Simulation summary

compound	space group	case	functional	remark	result	measured
Mg4RhAg3	P4/mmm, No. 123	-	r2SCAN+rVV10	-	B0 84 GPa	-
HfTi2C3	Immm	-	PBEsol	-	volume per atom 10.7 Å^3/atom	-
Gd2SiO5	P21/c	-	r2SCAN	the magnetic order is undecided	magnetic moment 0.00 μ_B/atom	-
Ga2AlN3	Cmc21, No. 36	-	r2SCAN+rVV10	-	E_f -1.03 eV/atom	-
YZrNi2	P21/m, No. 11	-	r2SCAN, from the Fermi surface	-	directionally averaged Drude plasma energy 3.18 eV	-
Zr4Os2N	Fd-3m, No. 227	-	r2SCAN	-	E_f -0.92 eV/atom	-
Zr36AuGe17N18	P-6m2, No. 187	-	r2SCAN	-	G-modulus 80 GPa; Young's modulus of elasticity 207 GPa	-
Nd5Pd2Bi	I4/mcm, No. 140	-	r2SCAN	-	E_f -0.72 eV/atom	-
In7WSe20	P1, No. 1	-	r2SCAN+rVV10	-	theoretical bandgap 0.57 eV	-
Ca3Ga11 (001)	Immm, No. 71	-	r2SCAN	-	γ_surf 0.72 J m⁻²	-
spinel cobalt manganite	-	-	r2SCAN+U+rVV10	-	volume per atom 10.8 Å^3/atom	-
Sr7PbRh8Te8O48	P1, No. 1	-	r2SCAN	-	ρ 5.62 g/cm3; formation energy with respect to competing phases 9 meV/atom; E_coh per atom 4.52 eV/atom	-
BaScO3	Pm-3m, No. 221	-	r2SCAN	-	E_f -3.05 eV/atom	-
half-Heusler LaPdBi	-	-	r2SCAN+rVV10	-	volume per atom 27.2 Å^3/atom	-
ThMn4Al8	I4/mmm, No. 139	-	r2SCAN	-	G-modulus 75 GPa; Young's modulus of elasticity 177 GPa	-
Th4GeAs3	Pm-3m	-	r2SCAN+rVV10	-	B0 105 GPa	-
Na2ZnS2	Ibam, No. 72	-	HSE06	-	theoretical minimum vertical gap between the valence and conduction bands 3.63 eV	-
ordered In0.875Al0.125As	F-43m, No. 216	interstitial Ni atom	the study of a defect (r2SCAN+rVV10, against HSE06's band edges)	-	defect formation energy for a midgap Fermi level, minimized over the allowed atomic chemical potentials 1.73 eV; interstitial formation energy at mid-gap (elemental reference) 1.35 eV	-
Re3Fe2Si3 (11-20)	P63/mcm, No. 193	-	r2SCAN	-	γ_surf 2.44 J m⁻²	-
Zr2Fe	I4/mcm	-	r2SCAN	-	theoretical bandgap 0.00 eV	band gap = 0 eV (a metal, no gap)
SrCoGe2O6	C2/c, No. 15	-	r2SCAN+U	-	maximum local moment m_max 2.64 μ_B; magnetic polarization J 0.00 T; energy advantage of parallel spin alignment over the best alternative arrangement -3 meV per magnetic atom	-
YNiZn (112)	Pnma, No. 62	spin-paired calculation	r2SCAN	-	work function φ 3.61 eV	-
CaCo3Si2	Imma	-	r2SCAN	-	maximum local moment m_max 0.94 μ_B; magnetic polarization J 0.00 T; spin polarization ratio at the Fermi energy (absolute value) 0.00 %; energy advantage of parallel spin alignment over the best alternative arrangement -25 meV per magnetic atom	-
CdAlSbSe	Pca21, No. 29	-	G₀W₀@r2SCAN	-	theoretical Eg (G0W0) 2.01 eV	-
RbLaSiS4	Pnma, No. 62	-	G0W0 with spin-orbit coupling	-	theoretical bandgap 4.52 eV	-
lithium antimonate	R-3, No. 148	-	r2SCAN	-	B0 81 GPa	-
LiNi3Ga4 (01-18)	R-3m, No. 166	spin-paired calculation	r2SCAN	-	work function φ 4.04 eV	-
ordered BiTe0.5S2.5 (110)	Cmcm, No. 63	-	r2SCAN+rVV10	-	γ_surf 0.19 J m⁻²	-
O3-NaCrO2	R-3m	-	r2SCAN+U	-	theoretical minimum vertical gap between the valence and conduction bands 3.37 eV	-
NdCuS2	P21/c	neutral Cu vacancy	r2SCAN	4f moments left out	change in total supercell magnetisation on introducing a vacancy 0.00 μ_B	-
CuPdS2	Pmna, No. 53	-	r2SCAN+rVV10	-	volume per atom 18.1 Å^3/atom	-
Tb2MgPt2	P4/mbm, No. 127	-	r2SCAN	-	B0 98 GPa	-